DFT results

DFT (PBEsol) predicts that Ag3Co2CuSn2 in Pm, no. 6 (lattice fixed to that of Ag3CuPd2Sn2) has a mean nearest-neighbour (NN) spacing of 2.738 Å and a ⟨d_NN⟩ (Co site, 12-fold coordination) of 2.855 Å.

DFT (LDA) predicts that CdMnTe2 in P-3m1 (-1% uniaxial strain along [0001]) has a net spin moment of 1.06 Bohr magnetons per atom.

revPBE gives K2TaNbO6 in P4mm a calculated E_g of 1.60 eV. When KTa0.5Nb0.5O3 (alloy) is measured, the band gap is 3.6 eV.

DFT (PBEsol) gives CaF8Ga2H2Sr in I4/mmm, no. 139 (biaxial ε_∥ = -2%, (100) plane) a ⟨σ_∥⟩ (tension positive) of -3.821 GPa.

vdW-DF-cx predicts that trigonal Te in P3121 (remark: doubtful) has a stiffness matrix element C44 of 45.51 GPa, a ν_VRH of 0.242, a longitudinal sound velocity v_l (polycrystalline) of 3.210 km s⁻¹, a transverse acoustic velocity v_T in polycrystalline form of 1.874 km s⁻¹ and a Debye temperature from elastic constants of 194.1 K. When it is measured, the C44 is 30.94 GPa (trigonal, single crystal, 298 K), the Poisson's ratio is 0.33 (hexagonal), the longitudinal speed of sound is 2.61 km/s, the transverse speed of sound is 1.41 km/s (polycrystal, 98% dense, ultrasonic pulse-echo) and the Debye temperature is 152 K (calorimetric).

DFT (LDA) predicts that Bi7Pt4Sb in R3, no. 146 has an electronic density of states near the Fermi level (within about 0.4 eV) of 0.342 states/eV per atom.

PET-OMat-S (machine-learned potential) gives AlP3Sb2 in P-3m1, no. 164 a formation enthalpy of 0.01 eV atom⁻¹.

DFT (PBEsol) gives Al3As2P in I-4m2, no. 119 (ε_[100] = +2.25%, uniaxial) an energy relative to the unstrained structure of 3.661 meV atom⁻¹ and a uniaxial stress (tension positive) of 2.364 GPa.

DFT (PBE) gives WP (tungsten phosphide) in P-6m2, no. 187 (biaxial ε_∥ = -3%, (0001) plane) (remark: without LO-TO splitting) an ω_max(Γ) of 417 cm⁻¹.

PBE+D3(BJ) predicts that HfSe4Ta in P2/m, no. 10 has a ⟨d_NN⟩ (Hf site, 6-fold coordination) of 2.653 Å.

DFT (PBEsol) predicts that cubic perovskite magnesium titanate has a ν_VRH of 0.297, a longitudinal sound velocity v_l (polycrystalline) of 9.353 km s⁻¹, a transverse acoustic velocity v_T in polycrystalline form of 5.027 km s⁻¹ and a Debye temperature from elastic constants of 750.4 K. Experimentally, MgTiO3 (R-3) has a Debye temperature of 687 K (from elastic constants, from the density and sound velocities measured by Liebermann). Experimentally, MgTiO3 (ilmenite structure, R-3) has a longitudinal speed of sound of 8.38 km/s (polycrystal) and a transverse speed of sound of 4.49 km/s (polycrystal).

DFT (r2SCAN) gives HfO6Sr2Zr in Pmm2, no. 25 (pressure: 12 GPa) (remark: doubtful) an effective mass of electrons of 0.48 mₑ.

DFT (r2SCAN) gives zinc-blende ZnTe an atomic volume of 28.6 A^3/atom. As measured, ZnTe (F-43m) has a volume of 28.22 Å³/atom (diffraction).

PET-OMAD-S (machine-learned potential) predicts that Li2MoO6Sn in R3, no. 146 has a softest optical mode frequency at q = 0 (negative if unstable) of 161.0 cm⁻¹.

HSE03 predicts that LiKTa2O6 in R3 has a calculated E_g of 3.81 eV.

SevenNet-l3i5 (machine-learned potential) predicts that Al3AsPSb in P3m1, no. 156 has a stiffness matrix element C44 of 25.79 GPa.